At the GW (G₀W₀@HSE06) level, SiO2 [C2] (-2.4% (010) biaxial strain, out-of-plane dimension fixed) shows a calculated VBM–CBM gap of 9.35 eV. Experimentally, unstrained SiO2 (quartz, P3121) has a band gap of 9.3 eV (single crystal, 298 K, indirect). At the HSE06 level, PtGe2 [Pnnm] (lattice fixed to that of PtSi2) shows a calculated VBM–CBM gap of 0.00 eV. Experimentally, unstrained PtGe2 (Pnnm) has a band gap of 0 eV (metallic, no gap). At the HSE06 level, ordered In0.875Al0.125 [Fm-3m] shows a calculated VBM–CBM gap of 0.00 eV. According to LDA, ordered Na1.75Li0.25Te [P-43m] has a calculated VBM–CBM gap of 1.99 eV. According to r²SCAN0, ordered InP0.4As0.6 [Cm] (under 3 GPa pressure) has a calculated VBM–CBM gap of 1.93 eV. In experiments on InP0.4As0.6 (alloy, F-43m), the band gap is 0.79 eV (film, 77 K, photoluminescence). According to GW (G₀W₀@PBEsol), RbCuTe [P-6m2] (on the lattice of KCuTe) has a calculated VBM–CBM gap of 1.48 eV. At the HSE06 level, GaAlSb2 [R3m] (at 4 GPa) shows a calculated VBM–CBM gap of 1.29 eV. According to LDA (VWN), AgPtTi2 [P4/mmm] has a calculated VBM–CBM gap of 0.00 eV. According to vdW-DF3-opt2, AlGaNbTi [Pmmm] (under biaxial strain of +1% in the (100) plane) has a calculated VBM–CBM gap of 0.00 eV. At the HSE06 level, Nb2Li2Se3S [P3m1] shows a calculated VBM–CBM gap of 1.02 eV. According to PBEsol, Zn2CdS3 [I-4m2] (under biaxial strain of +2.25% in the (001) plane) has a calculated VBM–CBM gap of 1.55 eV. According to r²SCAN-L, Al7Ag [P4/mmm] has a calculated VBM–CBM gap of 0.00 eV. At the AM05 level, ZnHfN2 [I41/amd] shows a calculated VBM–CBM gap of 1.04 eV. According to evGW0@r²SCAN, Al4ScSb3P2 [P1] has a calculated VBM–CBM gap of 1.77 eV. At the HSE12 level, TaZrAg [Cmme] shows a calculated VBM–CBM gap of 0.00 eV. At the N12-SX level, SnHf2Se4Te2 [P3m1] (lattice fixed to that of Hf2TiSe4Te2) shows a calculated VBM–CBM gap of 0.00 eV.